Calculated properties

1. Hf4GaPb (I422): r2SCAN+SOC density of states within about 0.2 eV of the Fermi level 0.559 states/eV per atom
2. Ga₄NP₂As (Cm, no. 8), +2.4% biaxial strain in the (001) plane: GFN1-xTB (tight binding) volume 20.8 Å³ per atom
3. Au₂Cd₃ (R3̄m, no. 166): r2SCAN density 12.54 g/cm³, mean distance to the nearest neighbour 2.921 Å, lattice constant a 3.063 Å, mean distance from the Cd site to its 12 nearest neighbours 3.031 Å
4. Rb₂FeIr₃As₄ (C222, no. 21): r2SCAN (remark: doubtful) energy of mixing from RbIr2As2 and RbFe2As2 in the I4/mmm structure -3.780 meV/atom
5. stannite Cu₂CdGeTe₄, +0.8% uniaxial strain along [001]: r2SCAN lowest optical phonon at the zone centre (negative if imaginary) 44.29 cm⁻¹
6. SbSeS (Cm, no. 8): rVV10 volume 27.8 Å³ per atom
7. PdAl2 (P-62m): HSE06 energy of formation -0.70 eV per atom
8. Hf₂SnSb₃ (P4̄m2, no. 115): mBEEF energy of formation -0.40 eV per atom
9. Ag₃PS₄ (I4̄2m, no. 121): evGW0@r2SCAN calculated band gap 2.19 eV [observed: Ag3PS4 (Pmn21): optical gap 2.43 eV (at room temperature, by diffuse reflectance)]
10. Ba₂H₂BrI (P4mm, no. 99): r2SCAN+D3(BJ) (remark: without LO-TO splitting) top optical phonon 853 cm⁻¹
11. LiInS₂ (P3m1, no. 156): PBEsol bulk modulus 51 GPa
12. Cs₂MgH₄ (I4/mmm, no. 139): revTPSS energy of formation -0.34 eV per atom